Computed values

* ordered Sb2Se0.5S0.5 (space group P-1, triclinic): rVV10 Hill shear modulus 9.70 GPa, isotropic Young's modulus in the Voigt–Reuss–Hill (VRH) scheme 24.78 GPa, Poisson's ratio ν_H in the Hill approximation 0.278
* LaTaN2Te (space group P4mm, tetragonal): GGA-PBEsol Hill shear modulus 38.16 GPa, isotropic Young's modulus in the Voigt–Reuss–Hill (VRH) scheme 102.5 GPa, elastic constant C11 199.8 GPa, elastic constant C12 90.16 GPa, elastic constant C13 74.05 GPa, elastic constant C33 131.7 GPa
* Cd3ZnS3Te (space group R3m, rhombohedral): Stillinger-Weber (force field) Hill shear modulus 34.01 GPa, isotropic Young's modulus in the Voigt–Reuss–Hill (VRH) scheme 86.15 GPa, elastic constant C11 109.6 GPa, elastic constant C12 41.25 GPa, elastic constant C13 34.78 GPa, elastic constant C33 113.2 GPa
* InGa2NAs2 (space group Imm2, orthorhombic): PET-OMAD-S (machine-learned potential) Hill shear modulus 38.18 GPa, isotropic Young's modulus in the Voigt–Reuss–Hill (VRH) scheme 99.04 GPa, Poisson's ratio ν_H in the Hill approximation 0.297, calculated Vickers hardness (empirical relation) 5.765 GPa, longitudinal wave velocity of the polycrystalline aggregate 4.772 km s⁻¹, v_t (polycrystal) 2.564 km s⁻¹
* MgHgSn2As4 (space group I-4): PET-OMat-S (machine-learned potential) Hill shear modulus 21.22 GPa, isotropic Young's modulus in the Voigt–Reuss–Hill (VRH) scheme 54.97 GPa, maximum zone-centre phonon frequency ω_max of the modelled cell 269.1 1/cm, mixing energy relative to HgSnAs2 and MgSnAs2 in the I-42d structure 3.269 meV per atom, Poisson's ratio ν_H in the Hill approximation 0.295, longitudinal wave velocity of the polycrystalline aggregate 3.672 km s⁻¹
* TaAl (space group P-6m2, hexagonal): PET-OMAD-S (machine-learned potential) Hill shear modulus 78.99 GPa, isotropic Young's modulus in the Voigt–Reuss–Hill (VRH) scheme 203.9 GPa, elastic constant C11 248.9 GPa, elastic constant C12 147.8 GPa, elastic constant C13 92.61 GPa, elastic constant C33 297.5 GPa
* Sn4TiS4Se6 (space group P3m1, trigonal): PET-OMAD-S+D3(BJ) (machine-learned potential) Hill shear modulus 24.83 GPa, isotropic Young's modulus in the Voigt–Reuss–Hill (VRH) scheme 62.83 GPa, elastic constant C11 119.1 GPa, elastic constant C12 36.20 GPa, elastic constant C13 23.50 GPa, elastic constant C33 45.58 GPa
* InGa6Sb7 (space group R3m, rhombohedral): PET-OMAD-S (machine-learned potential) Hill shear modulus 24.23 GPa, isotropic Young's modulus in the Voigt–Reuss–Hill (VRH) scheme 61.88 GPa, elastic constant C11 82.74 GPa, elastic constant C12 29.63 GPa, elastic constant C13 24.87 GPa, elastic constant C33 92.23 GPa
* Pd3RuSi8 (space group Pm-3m, cubic): SevenNet-0 (machine-learned potential) Hill shear modulus 10.34 GPa, isotropic Young's modulus in the Voigt–Reuss–Hill (VRH) scheme 30.22 GPa, elastic constant C11 150.6 GPa, elastic constant C12 118.0 GPa, elastic constant C44 7.57 GPa, Poisson's ratio ν_H in the Hill approximation 0.461
* LuRuIrGa2 (space group I-4m2, tetragonal): PET-OMat-S (machine-learned potential) Hill shear modulus 22.43 GPa, isotropic Young's modulus in the Voigt–Reuss–Hill (VRH) scheme 63.64 GPa, elastic constant C11 186.1 GPa, elastic constant C12 98.05 GPa, elastic constant C13 104.3 GPa, elastic constant C33 186.1 GPa
* Ga5PAsSb3 (space group R3m, rhombohedral): GGA-PBEsol Hill shear modulus 33.59 GPa, isotropic Young's modulus in the Voigt–Reuss–Hill (VRH) scheme 84.56 GPa, elastic constant C11 105.9 GPa, elastic constant C12 38.02 GPa, elastic constant C13 29.22 GPa, elastic constant C33 121.4 GPa
* Cs2SrSn2Se3S (space group Cm, monoclinic): PET-MAD-S 1.6 (machine-learned potential) Hill shear modulus 9.68 GPa, isotropic Young's modulus in the Voigt–Reuss–Hill (VRH) scheme 25.16 GPa, maximum zone-centre phonon frequency ω_max of the modelled cell 235.9 1/cm, mixing energy relative to Cs2SrSn2Se4 and Cs2SrSn2S4 in the C2/m structure 3.567 meV per atom, Poisson's ratio ν_H in the Hill approximation 0.300, longitudinal wave velocity of the polycrystalline aggregate 2.724 km s⁻¹
* AlIn3O4Cl4 (space group Fmm2, orthorhombic): SevenNet-0+D3(BJ) (machine-learned potential) Hill shear modulus 19.96 GPa, isotropic Young's modulus in the Voigt–Reuss–Hill (VRH) scheme 49.68 GPa, maximum zone-centre phonon frequency ω_max of the modelled cell 622.9 1/cm, mixing energy relative to InOCl and AlOCl in the Pmmn structure 28.05 meV per atom, Poisson's ratio ν_H in the Hill approximation 0.244
* NaLi2N (space group I-4m2, tetragonal): GGA-PBEsol Hill shear modulus 13.87 GPa, isotropic Young's modulus in the Voigt–Reuss–Hill (VRH) scheme 36.52 GPa
* V4ReCu3As4 (space group I4mm): PET-MAD-S 1.6 (machine-learned potential) Hill shear modulus 44.83 GPa, isotropic Young's modulus in the Voigt–Reuss–Hill (VRH) scheme 122.2 GPa, maximum zone-centre phonon frequency ω_max of the modelled cell 328.8 1/cm, Poisson's ratio ν_H in the Hill approximation 0.363, longitudinal wave velocity of the polycrystalline aggregate 4.954 km s⁻¹, v_t (polycrystal) 2.297 km s⁻¹
* Ag2CuPS4 (space group I-4, tetragonal): PET-OMAD-S (machine-learned potential) Hill shear modulus 18.71 GPa, isotropic Young's modulus in the Voigt–Reuss–Hill (VRH) scheme 51.72 GPa, elastic constant C11 95.12 GPa, elastic constant C12 69.20 GPa, elastic constant C13 63.22 GPa, elastic constant C33 80.96 GPa
* TiTa2Cr (space group P4/mmm): MACE-MPA-0 (machine-learned potential) Hill shear modulus 59.76 GPa, isotropic Young's modulus in the Voigt–Reuss–Hill (VRH) scheme 160.9 GPa, elastic constant C11 289.9 GPa, elastic constant C12 118.2 GPa, elastic constant C13 130.3 GPa, elastic constant C33 233.8 GPa
* SrGeSb2O8 (space group C2/m, monoclinic): MACE-MPA-0 (machine-learned potential) Hill shear modulus 31.40 GPa, isotropic Young's modulus in the Voigt–Reuss–Hill (VRH) scheme 77.75 GPa, Poisson's ratio ν_H in the Hill approximation 0.238, longitudinal wave velocity of the polycrystalline aggregate 4.329 km s⁻¹, v_t (polycrystal) 2.538 km s⁻¹, Debye characteristic temperature from elastic data 338.9 K
* In2Au4SbBi (space group Fmmm, orthorhombic): PET-OMat-S (machine-learned potential) Hill shear modulus 8.94 GPa, isotropic Young's modulus in the Voigt–Reuss–Hill (VRH) scheme 25.54 GPa, Poisson's ratio ν_H in the Hill approximation 0.429, longitudinal wave velocity of the polycrystalline aggregate 2.504 km s⁻¹, v_t (polycrystal) 0.885 km s⁻¹, Debye characteristic temperature from elastic data 103.1 K
* CaAgPO4 (space group I-4): MACE-MPA-0 (machine-learned potential) Hill shear modulus 11.28 GPa, isotropic Young's modulus in the Voigt–Reuss–Hill (VRH) scheme 31.65 GPa, elastic constant C11 77.06 GPa, elastic constant C12 48.03 GPa, elastic constant C13 46.99 GPa, elastic constant C33 57.96 GPa
* PNSe (space group P32): SevenNet-l3i5 (machine-learned potential) Hill shear modulus 17.33 GPa, isotropic Young's modulus in the Voigt–Reuss–Hill (VRH) scheme 44.80 GPa, elastic constant C11 55.07 GPa, elastic constant C12 24.20 GPa, elastic constant C13 24.38 GPa, elastic constant C33 70.05 GPa
* Ca4MgTe4S (space group Immm): SevenNet-l3i5+D3(BJ) (machine-learned potential) Hill shear modulus 23.51 GPa, isotropic Young's modulus in the Voigt–Reuss–Hill (VRH) scheme 60.19 GPa, maximum zone-centre phonon frequency ω_max of the modelled cell 255.8 1/cm, Poisson's ratio ν_H in the Hill approximation 0.280, longitudinal wave velocity of the polycrystalline aggregate 4.251 km s⁻¹, v_t (polycrystal) 2.348 km s⁻¹
* In3Al2As3Bi2 (space group R3m, rhombohedral): PET-OMat-S+D3(BJ) (machine-learned potential) Hill shear modulus 20.44 GPa, isotropic Young's modulus in the Voigt–Reuss–Hill (VRH) scheme 53.63 GPa, elastic constant C11 75.26 GPa, elastic constant C12 32.64 GPa, elastic constant C13 30.77 GPa, elastic constant C33 89.81 GPa
* TiV (space group Pm-3m): MACE-MPA-0 (machine-learned potential) (remark: not the ground state) Hill shear modulus 15.37 GPa, isotropic Young's modulus in the Voigt–Reuss–Hill (VRH) scheme 43.69 GPa, Poisson's ratio ν_H in the Hill approximation 0.422, longitudinal wave velocity of the polycrystalline aggregate 4.493 km s⁻¹, v_t (polycrystal) 1.653 km s⁻¹, Debye characteristic temperature from elastic data 228.7 K; vs measured: TiV (alloy, Im-3m): Debye temperature = 262 K (calorimetric, low-temperature specific heat)